* rock-salt MgS (Fm-3m): DFT-PBE mean electronic dielectric constant ε_∞ 5.375; vs measured: electronic permittivity 5.11 (rock-salt)
* SnSi9 (R3m): MACE-MPA-0 (machine-learned potential) softest optical mode frequency at q = 0 (negative if unstable) 55.46 1/cm
* Cd1 Pb1 Se1 Te1 (R3m), +1.6% uniaxial strain along [0001]: DFT-PBEsol volume per atom 27.7 Å^3/atom
* L12 TiZn3 (Pm-3m): DFT-PBE (remark: without LO-TO splitting) top zone-centre optical mode 249 1/cm
* S1 Sn1 (Fm-3m), on the lattice of SnSe: DFT-PBE K_0 33 GPa; vs measured: S1 Sn1 (Pnma): bulk modulus 36.6 GPa (synchrotron powder XRD under pressure)
* Cd1 O6 Zn5 (Cm), on the lattice of CoZn5O6: DFT-PBE computed minimum direct energy gap 0.511 eV
* In1 Te1 (Fm-3m), at 0.5 GPa: PET-OMat-S (machine-learned potential) volume per atom 30.8 Å^3/atom; vs measured: In1 Te1 (Fm-3m) at ambient pressure: volume 29.22 Å³/atom (diffraction)
* Ga1 In1 Se2 (P-6m2): vdW-DF-cx (remark: without LO-TO splitting) top zone-centre optical mode 296 1/cm
* C3 Ge1 O8 (C2), +3% biaxial strain in the (001) plane: DFT-PBEsol average electron effective mass 0.88 m_e
* Cu5 Pt1 (C2/m): EAM (force field) K_0 141 GPa
* Cr1 P3 Ta1 W1 (P3m1), on the lattice of TaWMoP3: DFT-r2SCAN computed bandgap energy 0.00 eV
* alpha-LiAlO2 (R-3m): DFT-PBE (remark: without LO-TO splitting) top zone-centre optical mode 703 1/cm